Formula & Space group & System & Method & Remark & Result & measured \\
\hline
PtSr$_{2}$H$_{4}$ & I4/mmm & - & HSE06 & - & length of lattice vector a 3.842 Å; c lattice constant 14.04 Å; mass density 6.001 g cm⁻³; mean NN distance 2.093 Å & - \\
Cu$_{2}$AgMg & I-4m2 & - & r²SCAN & - & length of lattice vector a 3.861 Å; c lattice constant 7.762 Å; mass density 7.440 g cm⁻³; mean NN distance 2.730 Å & - \\
ZrBaO$_{3}$ & I4/mcm & - & PBEsol & - & length of lattice vector a 5.897 Å; c lattice constant 8.380 Å; mass density 6.302 g cm⁻³; mean NN distance 2.239 Å; min. Zr–1NN distance 2.095 Å; largest Zr–ligand distance in the first coordination shell 2.095 Å & ZrBaO3 (Pm-3m): density = 6.26 g/cm³ (pycnometry) \\
Sn$_{2}$Y$_{2}$La$_{2}$O & I4/mmm & - & r²SCAN & - & length of lattice vector a 4.688 Å; c lattice constant 17.19 Å; mass density 6.231 g cm⁻³; mean NN distance 2.785 Å & - \\
Cs2PbZn2S4 & C2/m & - & PBEsol & - & length of lattice vector a 15.75 Å; lattice parameter b 4.048 Å; c lattice constant 8.035 Å; mass density 5.051 g cm⁻³; mean NN distance 2.636 Å; conventional unit-cell parameter β 110.0 degrees & - \\
Cd2HgZnS4 & Pmm2 & - & HSE06 & - & length of lattice vector a 4.071 Å; lattice parameter b 8.172 Å; c lattice constant 5.792 Å; mass density 5.335 g cm⁻³; mean NN distance 2.453 Å & - \\
N$_{2}$O & Pnma & at 2 GPa & HSE06+D3 & - & length of lattice vector a 5.778 Å; lattice parameter b 5.367 Å; c lattice constant 5.220 Å; mass density 1.806 g cm⁻³; mean NN distance 1.144 Å; min. O–1NN distance 1.186 Å & N2O (solid, Pa-3) at ambient pressure: density = 1.605 g/cm³ (78 K) \\
HgMg$_{3}$S$_{2}$Se$_{2}$ & R3m & - & r²SCAN & - & length of lattice vector a 4.156 Å; c lattice constant 40.56 Å; mass density 4.070 g cm⁻³; mean NN distance 2.515 Å & - \\
CsCl-type LaTl & Pm-3m & - & r²SCAN & - & length of lattice vector a 3.974 Å; mass density 9.081 g cm⁻³; mean NN distance 3.442 Å; average distance d$_{avg}$ from Tl to the 8 nearest atoms 3.442 Å & a = 3.922 Å (CsCl type, 298 K) \\
InNiRhCd & F-43m & - & r²SCAN & - & length of lattice vector a 6.308 Å; mass density 10.29 g cm⁻³; mean NN distance 2.731 Å & - \\
IrRu & P-6m2 & - & r²SCAN & - & length of lattice vector a 2.722 Å; c lattice constant 4.316 Å; mass density 17.58 g cm⁻³; mean NN distance 2.670 Å & - \\
Au$_{2}$CuAsSe$_{4}$ & I-42m & - & r²SCAN & - & length of lattice vector a 5.659 Å; c lattice constant 12.07 Å; mass density 7.289 g cm⁻³; mean NN distance 2.455 Å & - \\
Bi$_{2}$CdSr$_{2}$ & Cmc2$_{1}$ & - & HSE06 & - & length of lattice vector a 4.882 Å; lattice parameter b 18.26 Å; c lattice constant 8.027 Å; mass density 6.552 g cm⁻³; mean NN distance 3.136 Å; average distance d$_{avg}$ from Cd to the 4 nearest atoms 3.020 Å & - \\
Mo$_{3}$TaSe$_{7}$Te & P3m1 & - & r²SCAN+D3(BJ) & - & length of lattice vector a 3.369 Å; c lattice constant 26.13 Å; mass density 7.430 g cm⁻³; mean NN distance 2.559 Å; min. Se–1NN distance 2.525 Å; largest Se–ligand distance in the first coordination shell 2.574 Å & - \\
K2NaLiSSe & Pmm2 & - & r²SCAN & - & length of lattice vector a 4.551 Å; lattice parameter b 4.554 Å; c lattice constant 7.331 Å; mass density 2.395 g cm⁻³; mean NN distance 2.902 Å; min. K–1NN distance 3.242 Å & - \\
Zn$_{5}$S$_{2}$SeTe$_{2}$ & Cm & - & r²SCAN & - & length of lattice vector a 13.47 Å; lattice parameter b 4.064 Å; c lattice constant 9.916 Å; mass density 5.117 g cm⁻³; mean NN distance 2.412 Å; conventional unit-cell parameter β 119.9 degrees & - \\
Ga$_{2}$InAl$_{2}$As$_{5}$ & Cm & -1.2% biaxial strain in the (010) plane & HSE06 & - & length of lattice vector a 20.94 Å; lattice parameter b 4.103 Å; c lattice constant 5.696 Å; mass density 4.815 g cm⁻³; mean NN distance 2.455 Å; min. In–1NN distance 2.591 Å & - \\
Th$_{2}$NAsO & P3m1 & - & r²SCAN & - & length of lattice vector a 4.058 Å; c lattice constant 6.992 Å; mass density 9.475 g cm⁻³; mean NN distance 2.509 Å; min. As–1NN distance 3.033 Å; largest As–ligand distance in the first coordination shell 3.596 Å & - \\
PbCs$_{2}$O$_{3}$ & Cmc2$_{1}$ & - & PBEsol & - & length of lattice vector a 11.31 Å; lattice parameter b 7.708 Å; c lattice constant 6.084 Å; mass density 6.524 g cm⁻³; mean NN distance 2.386 Å & a = 11.32, b = 7.84, c = 6.05 Å (on the paper's own axes) \\
ZnMg$_{2}$O$_{3}$ & I4/mmm & - & r²SCAN & - & length of lattice vector a 2.989 Å; c lattice constant 12.66 Å; mass density 4.756 g cm⁻³; mean NN distance 2.101 Å; min. Zn–1NN distance 2.114 Å; largest Zn–ligand distance in the first coordination shell 2.132 Å & - \\
InS & Pnnm & -1.5% biaxial strain in the (010) plane & r²SCAN & - & length of lattice vector a 4.637 Å; lattice parameter b 10.71 Å; c lattice constant 3.904 Å; mass density 5.030 g cm⁻³; mean NN distance 2.529 Å; min. S–1NN distance 2.529 Å & InS (Pnnm): a = 4.443, b = 10.642, c = 3.94 Å (diffraction, on the paper's own axes); unstrained InS (orthorhombic, Pnnm): density = 5.2 g/cm³ (298 K) \\
MgS & P4$_{2}$/mnm & - & r²SCAN & - & length of lattice vector a 6.821 Å; c lattice constant 4.066 Å; mass density 1.979 g cm⁻³; mean NN distance 2.431 Å; average distance d$_{avg}$ from S to the 4 nearest atoms 2.451 Å & MgS (cubic, Fm-3m): density = 2.68 g/cm³ (theoretical density) \\
Co$_{2}$IrNb & P4/mmm & +1.6% biaxial strain in the (110) plane & r²SCAN & - & length of lattice vector a 3.742 Å; c lattice constant 3.755 Å; mass density 12.73 g cm⁻³; mean NN distance 2.613 Å; min. Ir–1NN distance 2.613 Å; largest Ir–ligand distance in the first coordination shell 2.678 Å & - \\
ZnRh$_{2}$Ba$_{2}$ & R-3m & -1.6% biaxial strain in the (0001) plane & r²SCAN & - & length of lattice vector a 4.440 Å; c lattice constant 28.33 Å; mass density 5.624 g cm⁻³; mean NN distance 2.653 Å; min. Rh–1NN distance 2.571 Å; largest Rh–ligand distance in the first coordination shell 2.776 Å & - \\
PdSe2Br2Cl4 & P-1 & at 6 GPa & r²SCAN+D3(BJ) & doubtful: the cells may differ in a second way, such as a distortion that only some of them made, so their differences needn't come from the stated change & length of lattice vector a 3.747 Å; lattice parameter b 7.064 Å; c lattice constant 8.065 Å; mean NN distance 2.240 Å; min. Cl–1NN distance 2.145 Å; largest Cl–ligand distance in the first coordination shell 2.308 Å & - \\
GaZn$_{2}$CuTe$_{4}$ & I-42m & - & HSE06 & - & length of lattice vector a 6.107 Å; c lattice constant 12.15 Å; mass density 5.674 g cm⁻³; mean NN distance 2.623 Å; min. Ga–1NN distance 2.642 Å; largest Ga–ligand distance in the first coordination shell 2.642 Å & - \\
SrMgGa4 & P-6m2 & - & r²SCAN & - & length of lattice vector a 4.386 Å; c lattice constant 7.617 Å; mass density 5.114 g cm⁻³; mean NN distance 2.733 Å & - \\
GaInPd$_{2}$ & Cmmm & - & r²SCAN & - & length of lattice vector a 4.354 Å; lattice parameter b 4.369 Å; c lattice constant 6.726 Å; mass density 10.31 g cm⁻³; mean NN distance 2.692 Å; average distance d$_{avg}$ from Ga to the 8 nearest atoms 2.631 Å & - \\
FeVNb & Imma & -1.2% biaxial strain in the (010) plane & r²SCAN & - & length of lattice vector a 4.838 Å; lattice parameter b 5.109 Å; c lattice constant 6.573 Å; mass density 8.165 g cm⁻³; mean NN distance 2.524 Å; min. Nb–1NN distance 2.756 Å & - \\
B1 NbC & - & +0.75% uniaxial strain along [111] & PBEsol & - & length of lattice vector a 4.455 Å; mass density 7.882 g cm⁻³; mean NN distance 2.228 Å; min. Nb–1NN distance 2.228 Å; largest Nb–ligand distance in the first coordination shell 2.228 Å; mean strain normal to the load axis -0.204 % & unstrained NbC (NaCl type, Fm-3m): a = 4.469 Å (293 K); unstrained NbC (rock-salt, Fm-3m): density = 7.6 g/cm³ \\
AlP & P4$_{2}$/mnm & -3% uniaxial strain along [001] & r²SCAN & - & length of lattice vector a 6.696 Å; c lattice constant 3.776 Å; mass density 2.273 g cm⁻³; mean NN distance 2.331 Å; min. P–1NN distance 2.331 Å; largest P–ligand distance in the first coordination shell 2.383 Å & unstrained AlP (zincblende, F-43m): density = 2.401 g/cm³ \\
L12 ZrAl3 & Pm-3m & - & r²SCAN & - & length of lattice vector a 4.085 Å; mass density 4.194 g cm⁻³; mean NN distance 2.889 Å; min. Zr–1NN distance 2.889 Å; largest Zr–ligand distance in the first coordination shell 2.889 Å & a = 4.05 Å (L1_2, precipitate in Al-Li alloys); ZrAl3 (tetragonal, I4/mmm): density = 4.1 g/cm³ \\